{"compound": "Sc2O2ClI", "space_group": "P4mm", "method": "r2SCAN", "mass per unit volume [g/cm3]": 4.087, "average nearest-neighbour interatomic distance [angstrom]": 2.425, "a [angstrom]": 3.654, "unit-cell parameter c [angstrom]": 8.651, "Sc-site bond length averaged over the 4 nearest neighbours [angstrom]": 2.091}
{"compound": "MgPd2Sn", "space_group": "Fm-3m, #225", "method": "SCAN", "remark": "doubtful: it includes the strain energy of another functional's geometry", "formation energy per atom [eV atom⁻¹]": -0.69}
{"compound": "Ba2LuPO6", "space_group": "Fm-3m, #225", "method": "PBEsol", "formation energy per atom [eV atom⁻¹]": -2.89}
{"compound": "MgZrPd2", "space_group": "I4/mmm, #139", "method": "PBEsol", "average volume per atom [Å^3/atom]": 17.0}
{"compound": "Ni2Al2Ge", "space_group": "P-3m1", "method": "HSE06", "theoretical band-gap energy [eV]": 0.00}
{"compound": "Ba2ZnAl", "space_group": "P4/mmm, #123", "method": "HSE06", "remark": "without LO-TO splitting", "highest Γ-point phonon frequency [cm-1]": 165}
{"compound": "GdIrSi3", "space_group": "I4mm, #107", "method": "HSE06", "DOS within ~0.2 eV of EF [states/eV per atom]": 0.218, "spin polarisation in the vicinity of the Fermi level [%]": 1.90, "maximum local spin moment [μ_B]": 7.071}
{"compound": "FeCo2Ga", "space_group": "Fm-3m, #225", "system": "+0.75% uniaxial strain along [111]", "method": "LDA", "DOS within ~0.2 eV of EF [states/eV per atom]": 0.361, "average Fermi velocity [10⁵ m/s]": 4.996, "spin polarisation in the vicinity of the Fermi level [%]": 27.59, "maximum local spin moment [μ_B]": 2.662}
{"compound": "ordered CoSbTe0.25Se0.75", "space_group": "R3, #146", "method": "revPBE0", "theoretical band-gap energy [eV]": 1.93}
{"compound": "Cs2NaTaTe3Se", "space_group": "Cm, #8", "method": "PBEsol", "conduction-band effective mass [m₀]": 0.72}
{"compound": "La4Pd3O8", "space_group": "I4/mmm", "method": "r2SCAN", "mass per unit volume [g/cm3]": 7.564, "average nearest-neighbour interatomic distance [angstrom]": 2.223, "a [angstrom]": 4.139, "unit-cell parameter c [angstrom]": 25.70, "Pd-site bond length averaged over the 4 nearest neighbours [angstrom]": 2.070}
{"compound": "Pd3PtS8", "space_group": "P-3m1", "method": "r2SCAN+rVV10", "remark": "doubtful: it includes the strain energy of another functional's geometry", "PdS2–PtS2 mixing energy (P-3m1 endmembers as reference) [meV atom⁻¹]": 1.724}
{"compound": "LaTiAs2", "space_group": "R-3m, #166", "method": "HSE06", "min. optical phonon freq. at Γ (imag. as negative) [cm-1]": 126.8}
{"compound": "LiNaHgF6", "space_group": "P312, #149", "method": "r2SCAN", "average volume per atom [Å^3/atom]": 12.6}
{"compound": "NbPtCu", "space_group": "P-6m2, #187", "method": "PET-OMAD-S (machine-learned potential)", "bulk modulus K [GPa]": 208}
{"compound": "CdSnO3", "space_group": "Cmcm, #63", "method": "r2SCAN+rVV10", "theoretical min. direct gap [eV]": 1.558, "experiment": "CdSnO3 (Pnma): band gap = 3.0 eV (powder)"}
{"compound": "Pb6SSe3Te2", "space_group": "Pmm2, #25", "method": "r2SCAN", "remark": "doubtful", "conduction-band effective mass [m₀]": 0.17}
{"compound": "Cs2PdH6", "space_group": "Fm-3m", "method": "LDA", "formation energy per atom [eV atom⁻¹]": -0.38}
{"compound": "Sr4N2HCl", "space_group": "R-3m, #166", "method": "PBEsol", "remark": "without LO-TO splitting", "highest Γ-point phonon frequency [cm-1]": 756}
{"compound": "Sc4AsSb2Bi", "space_group": "P2/m, #10", "system": "-3.6% biaxial strain in the (001) plane", "method": "r2SCAN", "min. optical phonon freq. at Γ (imag. as negative) [cm-1]": 69.71}
{"compound": "ordered GaMo0.5W0.5O4F", "space_group": "P-4m2, #115", "system": "+1.6% uniaxial strain along [100]", "method": "DSH", "theoretical band-gap energy [eV]": 6.65}
{"compound": "ordered Cd0.2Mg0.8S0.2Se0.8", "space_group": "I-4m2, #119", "method": "HSE06", "theoretical min. direct gap [eV]": 3.022}
{"compound": "TaW2Mo", "space_group": "C2/m, #12", "method": "PBEsol", "bulk modulus K [GPa]": 285}
{"compound": "AlScCu2O2Te2", "space_group": "P4mm, #99", "method": "HSE06", "DOS within ~0.2 eV of EF [states/eV per atom]": 0.136}